With rSCAN, we obtain for TaW$_2$N$_3$ (R32, rhombohedral) (lattice parameters set to TaNb$_2$N$_3$ values) a theoretical E$_{gap}$ of 0.00 eV.
Calculations on Ni$_3$Au$_3$Sn$_2$ (Amm2, orthorhombic) with DFT-PBEsol yield an E$_f$ of -0.02 eV per atom.
Calculations on W$_3$SnSe$_5$Te$_3$ (Pm, monoclinic) (uniaxially strained by -1.5% along [010]) with PBE+D3(BJ) yield a longest W–neighbour distance in the first coordination sphere of 2.766 Å and a mean strain normal to the load axis of 0.330 %.
With PBE+D3(BJ), we obtain for CuInP$_2$Se$_6$ (P$\bar{3}$1c, trigonal) (biaxially strained by +1.5% in the (0001) plane) an a-axis length of 6.453 Å, a unit cell dimension c of 12.87 Å, a calculated density of 5.112 g cm⁻³, a mean nearest-neighbor separation of 2.325 Å, a minimum distance from Se to its nearest neighbors of 2.221 Å and a longest Se–neighbour distance in the first coordination sphere of 2.221 Å. Experiment gives unstrained CuInP2Se6 (trigonal, P-31c) a = 6.392 Å.
With DFT-PBE, we obtain for SrZn$_2$P$_2$ (P$\bar{3}$m1, trigonal) ([11$\bar{2}$0], [0001] shear strain component = +4.5%) a theoretical E$_{gap}$ of 0.76 eV. As measured, SrZn2P2 (P-3m1) has an optical gap of 1.7 eV (an indirect gap, at an unstated temperature, from a diffuse-reflectance Tauc plot, on a powder).
With DFT-PBE, we obtain for cubic PbHfO$_3$ (Pm$\bar{3}$m, cubic) a volume per atom of 14.3 Å³ per atom. In the lab, PbHfO3 (Pbam) shows a volume of 13.97 Å³/atom (diffraction).
With SevenNet-0 (machine-learned potential), we obtain for SiC (Imm2) a bulk modulus K of 148 GPa. Experiment gives SiC (phase not stated) a bulk modulus of 224 GPa.
Calculations on ZnS (R3m, rhombohedral) with DFT-PBE yield an orientationally averaged effective hole mass (harmonic average) of 0.392 m_e. Experimentally, ZnS (phase not stated) has a hole mass of 0.57 m_e (weighted average).